tetragonal La3AuGa2 in P4/mmm, #123 (biaxially strained by -2.25% in the (001) plane) was studied in PET-OMat-S (machine-learned potential), where its volume equals 26.5 Å³/atom.
monoclinic LuInSe2 in Cm, #8 was studied in r2SCAN+SOC, where its volume equals 27.5 Å³/atom.
rhombohedral Be2Zn3SSe4 in R3m, #160 was studied in DFT (LDA), where its volume equals 19.0 Å³/atom.
Within MS-B86bl, orthorhombic SnCSi6 in Pmm2, #25 is found to have a volume of 18.6 Å³/atom.
GaMg2Ge in R3m was studied in DFT (LDA), where its volume equals 20.9 Å³/atom.
rock-salt PbSe in Fm-3m was studied in DFT (LDA), where its volume equals 27.5 Å³/atom. When PbSe (Fm-3m) is measured, the volume is 28.71 Å³/atom (diffraction).
cubic Cu3RhAl4 in Im-3m, #229 was studied in DFT (r2SCAN), where its volume equals 13.0 Å³/atom.
rhombohedral Zn3InAlS6 in R3m, #160 was studied in PET-OMat-S+D3(BJ) (machine-learned potential), where its volume equals 20.2 Å³/atom.
Within hybrid DFT (HSE06), Zr2VRe in R-3m is found to have a volume of 18.4 Å³/atom.
Within MS1, GaAl2BN4 in I-4 is found to have a volume of 9.4 Å³/atom.
Within SCAN+rVV10, Bi2O2Se in I4/mmm (-3% biaxial strain in the (110) plane) is found to have a volume of 17.6 Å³/atom. Experiment gives unstrained Bi2O2Se (I4/mmm) a volume of 18.49 Å³/atom (diffraction).
white tin (Sn) (+0.5% [001] uniaxial strain) was studied in DFT (LDA), where its volume equals 26.1 Å³/atom. Experiment gives unstrained Sn (I41/amd) a volume of 27.05 Å³/atom (diffraction).